We ran hybrid DFT (HSE06) on a sheet of GeTe and found that its computed minimum direct band gap is 0.991 eV.
When GeSi3 (space group No. 156) is calculated with rSCAN, the computed minimum direct band gap is 0.994 eV.
We ran DFT (r2SCAN) on Ag (space group No. 229) and found that its average volume per atom is 17.5 Å³ per atom. In experiments on Ag (Fm-3m), the volume is 17.05 Å³/atom (293 K, diffraction).
We ran DFT (r2SCAN) on NbV3C2N2 (space group No. 25) (in the unit cell of NbW3C2N2) and found that its near-Fermi-level density of states (DOS, window half-width ≈ 0.2 eV) is 0.812 states/eV per atom.
When cubic perovskite RbMnF3 ((001)-plane biaxial strain: +2.4%) is calculated with DFT (PBE), the average volume per atom is 16.3 Å³ per atom.
When antifluorite K2Se is calculated with HSE06@PBE, the computed minimum direct band gap is 3.071 eV.
We ran DFT-LDA on ScGe2SbTe5 (space group P3m1) and found that its ΔHf is -0.41 eV per atom.
When Fe14CoNi (space group No. 65) ((001)-plane biaxial strain: -1.5%) is calculated with DFT (PBE), the a-axis lattice constant is 5.603 angstrom, the lattice parameter b is 7.935 angstrom, the c lattice constant is 8.144 angstrom, the density is 8.250 g/cc, the nearest-neighbor distance averaged over all atoms is 2.428 angstrom and the minimum first-shell distance around Co is 2.428 angstrom.
We ran DFT (PBE) on antifluorite Li2Se (space group No. 225) and found that its a-axis lattice constant is 6.009 angstrom, its density is 2.843 g/cc and its nearest-neighbor distance averaged over all atoms is 2.602 angstrom. Experimentally, it has a = 6.005 Å (antifluorite) and a density of 2.91 g/cm³.
We ran DFT (r2SCAN) on RbAgF3 (space group Pm-3m) (started as I4/mcm) and found that its ΔHf is -2.07 eV per atom.
We ran DFT (r2SCAN) on MoWO5 (space group No. 107) (external pressure of 20 GPa) and found that its near-Fermi-level density of states (DOS, window half-width ≈ 0.2 eV) is 0.450 states/eV per atom.
When Cs2Na2Sb2O5 (space group Cm) (+2% biaxial strain in the (010) plane) is calculated with DFT (PBE), the first-shell O bond distance (max.) is 2.113 angstrom and the out-of-plane strain normal to (010) is -0.545 %.
We ran DFT (PBE) on Cd3B2Ge3C2 (space group P-6m2) and found that its a-axis lattice constant is 3.628 angstrom, its density is 6.239 g/cc and its nearest-neighbor distance averaged over all atoms is 2.222 angstrom.
We ran DFT (PBE) on Hf2ZrSiO8 (space group No. 119) and found that its average volume per atom is 12.3 Å³ per atom.
We ran DFT-LDA on CsYCdSe3 (space group No. 63) ([010]–[001] shear strain: +2.4%) and found that its reciprocal of the direction-averaged inverse hole effective mass is 0.415 m₀, its strain energy is 0.616 meV/atom and its τ_shear is 0.285 GPa.
When Cd7S5Se2 (space group No. 119) ([001]–[110] shear strain: +3.38%) is calculated with Stillinger-Weber (force field), the strain energy is 3.936 meV/atom and the τ_shear is 1.458 GPa.
We ran MACE-MPA-0 (machine-learned potential) on GeNbCSn (space group R3m) (remark: doubtful: it includes the strain energy of another functional's geometry) and found that its ΔHf is 0.28 eV per atom.
We ran DFT (PBEsol) on fluorite-type CoSi2 (space group Fm-3m) and found that its density is 5.097 g/cc, its nearest-neighbor distance averaged over all atoms is 2.301 angstrom, its a-axis lattice constant is 5.313 angstrom and its average nearest-neighbor distance at the 8-coordinate Co site is 2.301 angstrom. Experimentally, it has a density of 4.92 g/cm³ (CaF2 type) and a = 5.356 Å (CaF2 structure, 298 K).
We ran DFT (PBEsol) on a sheet of WTe2 (+1.6% in-plane uniaxial strain perpendicular to the shortest lattice vector, other dimensions fixed) and found that its ionization potential (IP) is 4.79 eV.
We ran TPSS on NiCu5 (space group No. 12) ((001)-plane biaxial strain: -1%) and found that its near-Fermi-level density of states (DOS, window half-width ≈ 0.2 eV) is 0.406 states/eV per atom.
We ran PBEsol+D3(BJ) on CsLiSnN2 (space group P-4m2) (-0.5% biaxial strain in the (001) plane) and found that its computed band gap is 0.64 eV.
When Ba2TiVO6 (space group No. 123) (ε_[001] = +3%, uniaxial) is calculated with hybrid DFT (HSE06), the maximum local spin moment is 1.097 μ_B.
We ran SCAN on MnSe (space group No. 194) (remark: not the ground state; doubtful: it relaxed to a cell whose proportions differ from the given one's by over 8%) and found that its total magnetic moment per atom is 2.50 μB per atom.
When MnCr2S4 (space group No. 12) (+2.4% [010] uniaxial strain, lateral dimensions fixed) is calculated with CHGNet 0.3.0 (machine-learned potential), the strain energy is 2.723 meV/atom and the σ_uniaxial (tensile > 0) is 2.337 GPa.